DFT results

UOF4 (space group I4/m) was studied in r2SCAN+D4, where its net magnetic moment equals 0.00 μB/atom.
Within r²SCAN, HgNiF6 (space group R-3m) is found to have a net magnetic moment of 0.00 μB/atom.
Y2PS (space group R-3m) was studied in r²SCAN, where its net magnetic moment equals 0.00 μB/atom.
Within r²SCAN, RbCu2TaS4 (space group Pma2) is found to have a net magnetic moment of 0.00 μB/atom.
Within r²SCAN, SrCuSb (space group P-6m2) is found to have a net magnetic moment of 0.00 μB/atom.
ScNbP2 (space group P63/mmc) was studied in r²SCAN, where its net magnetic moment equals 0.00 μB/atom.
shandite Co3In2S2 was studied in r²SCAN, where its net magnetic moment equals 0.00 μB/atom.
Ca2PdC3 (space group P-3m1) was studied in r²SCAN, where its net magnetic moment equals 0.00 μB/atom.
Within GGA-PBEsol, V3Re3OsSi (space group R-3m) is found to have a net magnetic moment of 0.00 μB/atom.
Ni2PtSi (space group I4/mcm) was studied in r²SCAN, where its net magnetic moment equals 0.00 μB/atom.
NaInGeTe4 (space group I-4) was studied in GGA-PBEsol, where its net magnetic moment equals 0.00 μB/atom.
Within r²SCAN, Ca3AsCl3 (space group I4132) is found to have a net magnetic moment of 0.00 μB/atom.
LuMn3BeSi (space group P-6m2) was studied in r²SCAN, where its net magnetic moment equals 0.00 μB/atom.
CdSiAs2 (space group P-42c) was studied in HSE, where its net magnetic moment equals 0.00 μB/atom.
Within r²SCAN, Ti4OS7 (space group P21/m) is found to have a net magnetic moment of 0.00 μB/atom.
Within r²SCAN, Y2Pb2Sn (space group P4/mmm) is found to have a net magnetic moment of 0.00 μB/atom.
Within GGA-PBEsol, Mg2AlSi3 (space group P4/mmm) is found to have a net magnetic moment of 0.00 μB/atom.
KLi3TiS4 (space group P-43m) was studied in r2SCAN+rVV10, where its net magnetic moment equals 0.00 μB/atom.
AlB2-type HoB2 was studied in r²SCAN (remark: 4f moments left out), where its net magnetic moment equals 0.00 μB/atom. Measurements on it find a net moment of 3 μB/atom (in a field of 5 T, at 2 K, by magnetisation, on a single crystal).
Within r²SCAN, CsCo2NbS6 (space group C2) is found to have a net magnetic moment of 0.00 μB/atom.
Within r²SCAN, CaSnN2 (space group Pna21) is found to have a net magnetic moment of 0.00 μB/atom.
Within optB86b-vdW, SrHCl (space group P4/nmm) is found to have a net magnetic moment of 0.00 μB/atom.
Within r²SCAN, AgPb2InS4 (space group C2/m) is found to have a net magnetic moment of 0.00 μB/atom.
Cu2WTe4 (space group P-42m) was studied in r2SCAN+rVV10, where its net magnetic moment equals 0.00 μB/atom.
Within r²SCAN, half-Heusler TiCoAs is found to have a net magnetic moment of 0.00 μB/atom.
TlZnMoO4(OH) (space group P31) was studied in r2SCAN+rVV10, where its net magnetic moment equals 0.00 μB/atom.
Within r2SCAN+rVV10, NaLaSb2 (space group P4/nmm) is found to have a net magnetic moment of 0.00 μB/atom.
Within r2SCAN+rVV10, CaAu6P2 (space group I4/mmm) is found to have a net magnetic moment of 0.00 μB/atom.
Ti3RhN (space group P4/mmm) was studied in r²SCAN, where its net magnetic moment equals 0.00 μB/atom.
Ni4CuInGe (space group P4/mmm) was studied in r²SCAN, where its net magnetic moment equals 0.00 μB/atom.
SeIBr2 (space group Imm2) was studied in r²SCAN, where its net magnetic moment equals 0.00 μB/atom.
KInAl2O4 (space group P213) was studied in r²SCAN, where its net magnetic moment equals 0.00 μB/atom.